Computed values

Compound, Symmetry, Case, Theory, Remark, Result, experimental value
tetragonal CeLi2P2, "P4/nmm, #129", -, MACE-MPA-0 (machine-learned potential), -, lowest Γ-point phonon frequency excluding acoustic modes (imaginary reported as negative) 81.07 cm^-1, -
orthorhombic PtNiGe2, "Pmc2_1, #26", -, r²SCAN, -, density of states within about 0.2 eV of the Fermi energy 0.261 states/eV per atom, -
O3-NaRhO2, R-3m, +3% biaxial strain in the (0001) plane, PBEsol, -, mean atomic volume 11.1 Å^3/atom, unstrained NaRhO2 (R-3m): volume 10.75 Å³/atom (diffraction)
cubic HfO2, Fm-3m, -, LDA, -, hole effective mass m_h* harmonically averaged over directions 0.713 m₀, -
tetragonal La2FeAlO6, "P4/mmm, #123", -, LDA, -, mean atomic volume 10.5 Å^3/atom, -
MgZnSe2, P3m1, -, MACE-MPA-0 (machine-learned potential), -, bulk elastic modulus 51 GPa, -
trigonal La2AlLuO6, "P3m1, #156", -, LDA, -, calculated bandgap energy 2.43 eV, -
tetragonal GeSi5, "I-4m2, #119", -, PBEsol, -, ΔE_f 0.01 eV/atom, -
rhombohedral Li4AgF5, "R-3m, #166", "+3% biaxial strain in the (0001) plane, other dimensions held", PBE, -, strain energy 6.870 meV atom⁻¹; avg. in-plane stress (+ = tension) 4.157 GPa, -
ZrTiSe4, -, sheet, HSE03, "doubtful: the step to a band edge, which was taken from another method's bands, may not hold here", electron affinity 5.25 eV, -
NiCuAl, P3m1, +2.4% biaxial strain in the (10-10) plane, EAM (force field), -, strain energy 4.962 meV atom⁻¹; avg. in-plane stress (+ = tension) 2.547 GPa, -
hexagonal AlN, "P-6m2, #187", -, RPBE, -, energy difference ΔE with respect to the wurtzite phase 815.5 meV atom⁻¹, -
AgPd2Sn, F-43m, -, PBE, -, ΔE_f -0.26 eV/atom, -
rhombohedral Sb, "R-3m, #166", -, PBEsol, -, lattice constant a 4.324 angstrom; c-axis length 11.04 angstrom; density 6.784 g/cm3; nearest-neighbor distance averaged over all atoms 2.933 angstrom; minimum first-shell distance around Sb 2.933 angstrom; distance from antimony to the furthest atom in its first coordination sphere 3.289 angstrom, "a = 4.3, c = 11.252 Å (A7, alpha-arsenic type), density 6.7 g/cm³ (cast)"
TiSi3O8, Cmmm, -, PBEsol, -, density 4.205 g/cm3; nearest-neighbor distance averaged over all atoms 1.800 angstrom; lattice constant a 6.047 angstrom; unit cell dimension b 6.138 angstrom; c-axis length 5.534 angstrom; Ti-site bond length averaged over the 6 nearest neighbours 1.924 angstrom, -
tetragonal Ge2HfSnO6, "P4/mmm, #123", -, PBE, -, mean atomic volume 13.5 Å^3/atom, -